compound, space group, system, functional, remark, result, experiment
PdFe, #166, magnetic moments reversed on every other (11-20) plane, PBEsol, -, density of states N(E) averaged over approximately EF ± 0.4 eV 1.421 states/eV per atom; maximum local spin moment 2.768 μB; energy difference E − E(FM start) 210.3 meV per Fe atom, "PdFe (P4/mmm): ordered moment = 2.9 μB (for Fe, neutron diffraction)"
TaZr2HfSe8, #10, uniaxial strain ε = -1.2% along [001], PBE+D3(BJ), -, maximum first-shell bond length around selenium 2.676 Å; average strain perpendicular to the loading direction 0.100 %, -
SbPbPO6, #149, constrained to the SbPbAsO6 lattice, PBEsol0, -, calculated smallest valence-to-conduction band gap at the same k-point 4.282 eV, -
Pt4GeV, #187, +2.4% (0001) biaxial strain, r²SCAN, -, length of lattice vector a 4.458 Å; c lattice constant 5.427 Å; mass density 16.07 g/cc; average nearest-neighbor distance 2.601 Å; d_min(V–first shell) 2.574 Å; maximum first-shell bond length around vanadium 2.896 Å, -
Ca3Gd2Co17Ge8, Amm2, -, PBE+U, -, maximum local spin moment 7.000 μB, -
ordered W0.25Mo0.75O3, #6, uniaxial strain ε = +1.5% along [100], vdW-DF-cx, -, mh* (harmonic average over directions) 1.779 m₀, -
NiTiTe4, #10, -, BLYP, -, calculated VBM–CBM gap 0.0 eV, -
ordered Na0.5Li0.5Se, #194, -, HSE06@PBE, -, calculated VBM–CBM gap 1.2 eV, -
PdNi, #221, -, revPBE, -, volume 14 Å³ per atom, -
GeTiO4, #14, -, revPBE, doubtful: it includes the strain energy of another functional's geometry, E_form -2.1 eV per atom, -
ZrBaS3, #194, -, rSCAN, doubtful: it includes the strain energy of another functional's geometry, E_form -2.0 eV per atom, -
Pt3PdGe2Si2, #6, -, MACE-MPA-0 (machine-learned potential), -, G_Hill 52.28 GPa; modulus of elasticity (Hill average) 141.0 GPa; Poisson's ratio (Voigt–Reuss–Hill average) 0.349; polycrystalline longitudinal sound velocity 4.392 km/s; transverse sound velocity vt of the polycrystalline aggregate 2.117 km/s; elastic Debye temperature θD 281.8 K, -
LaLuO3, Pnma, +3% uniaxial strain along [001], PBEsol, -, calculated VBM–CBM gap 4.1 eV, "LaLuO3 (Pnma): optical gap = 5.6 eV (at an unstated temperature, on a single crystal)"
BaSrIrO4, I4mm, -, MACE-MPA-0 (machine-learned potential), -, volume 15 Å³ per atom, -
SnWC2, #156, -, PET-OMat-S (machine-learned potential), -, single-crystal elastic constant C11 175.4 GPa; single-crystal elastic constant C12 99.04 GPa; single-crystal elastic constant C13 68.73 GPa; single-crystal elastic constant C33 190.2 GPa; single-crystal elastic constant C44 -2.38 GPa, -
ordered GaP0.375As0.625, #38, -, PBEsol, -, mh* (harmonic average over directions) 0.136 m₀, -